PBE predicts that the (110) surface plane of nickel disilicide (NiSi2) (Fm-3m) (7.7 Å thick) has an average nearest-neighbor distance ⟨d_NN⟩ of 2.336 Å, a slab thickness between the outermost nuclei of 5.759 Å and a minimum distance between any two atoms of 2.296 Å.

PBEsol predicts that the (11-20) surface plane of LaY (R3m) (7.4 Å thick) has a density of states N(E) averaged over approximately E_F ± 0.2 eV of 1.602 states/eV per atom.

In the lab, LaLuO3 (Pnma) shows an optical gap of 5.6 eV (at an unstated temperature, on a single crystal). r2SCAN gives LaLuO3 (P3m1) a calculated direct gap E_g,dir of 4.947 eV.

PBEsol gives a bismuth atom occupying a silicon lattice site (site 2 of 2) in Ge3Si3N8 (C2) (site fraction 1/6) (remark: doubtful: the moment doesn't fit the electron count, so bands are partly filled on this k-mesh) a net spin magnetisation per cell of 0.778 Bohr magnetons and a maximum local spin moment of 0.131 Bohr magnetons.

SevenNet-l3i5 (machine-learned potential) predicts that a neutral O vacancy (next to 1 Hf, 1 Nb and 1 Ti) in TiHf2NbO8 (C2/m) (36-atom cell, from the pure elements) has a ΔE_f of 5.66 eV.

PBEsol predicts that the (0001) surface plane of La3Y (P6_3/mmc) (12.0 Å thick) has a density of states N(E) averaged over approximately E_F ± 0.2 eV of 2.083 states/eV per atom.

PBE gives the (11-20) surface plane of CoCuAl (P3m1) (6.7 Å thick) a surface energy per unit area of 1.43 J m-2.

PW91 gives an ultrathin sheet of Mo3Se5S (remark: doubtful) a conduction band minimum below the vacuum level of 4.22 eV.

PBEsol gives the (010) surface of CGeSi4 (Imm2) (7.2 Å film) a density of states N(E) averaged over approximately E_F ± 0.2 eV of 0.236 states/eV per atom.

r2SCAN predicts that WMoO6 (Pmc21) has a harmonic mean of the directional hole effective masses of 1.725 m_0.

PBE predicts that a neutral magnesium vacancy in h-magnesium oxide (32-atom host supercell) (remark: doubtful) has a net spin magnetisation per cell of 1.926 Bohr magnetons.

PBEsol gives the (100) surface of D022-TiGa3 (I4/mmm) (7.6 Å film) a density of states N(E) averaged over approximately E_F ± 0.2 eV of 0.769 states/eV per atom.

r2SCAN gives the (11-20) surface plane of ScAlN2 (R3m) (6.6 Å thick) a surface energy per unit area of 1.59 J m-2.

LDA gives a neutral Hg vacancy in Cs2PdHgI6 (I4/mmm) (40-atom cell, from the pure elements) (remark: doubtful: it includes the strain energy of another functional's geometry) a ΔE_f of 1.50 eV.

PBE predicts that the (110) surface plane of Cs2HgO2 (I4/mmm) (9.6 Å thick) has an E_vac − E_VBM of 3.63 eV.

HSE06@PBE predicts that InAl3As4 (Cm) has a calculated VBM–CBM gap of 2.00 eV.

r2SCAN gives the (11-20) surface plane of CSi3 (P3m1) (10.1 Å thick) an average nearest-neighbor distance ⟨d_NN⟩ of 1.990 Å, a slab thickness between the outermost nuclei of 9.885 Å and a minimum distance between any two atoms of 1.814 Å.

PBE predicts that a neutral carbon vacancy in Ti4CN3 (P4/mmm) (32-atom host supercell) has an average outward breathing displacement of the defect's nearest neighbours of 0.085 Å and a max. displacement of host atoms of 0.127 Å.

PBEsol gives a neutral antimony-on-platinum antisite defect (next to 6 Bi) in Pt4Bi7Sb (R3) (24-atom simulation cell, with respect to the elemental phases) a ΔE_f of 1.84 eV.

Experimentally, bulk KCl (Fm-3m) has a band gap of 8.68 eV (from Wannier series limit, n=1 and 2 lines, optical exciton series). HSE06@PBE predicts that the (110) surface plane of rock-salt potassium chloride (Fm-3m) (6.6 Å thick) has a calculated direct gap E_g,dir of 5.365 eV.

LDA gives RbBS3 (P2_1/c) a m_e* of 1.56 m_0.

PBEsol predicts that the (001) surface plane of iridium monosilicide (IrSi) (P2_13) (7.1 Å thick) has an average nearest-neighbor distance ⟨d_NN⟩ of 2.418 Å, a slab thickness between the outermost nuclei of 5.338 Å and a minimum distance between any two atoms of 2.375 Å.

LDA gives a neutral Ca vacancy (11-fold site) in Ca3GeO (Imma) (30-atom cell, from the pure elements) (remark: doubtful: it includes the strain energy of another functional's geometry) a ΔE_f of 2.38 eV.

PBE predicts that the (001) surface of TiPtSi (Pnma) (11.1 Å film) has a vacuum work function of 4.24 eV.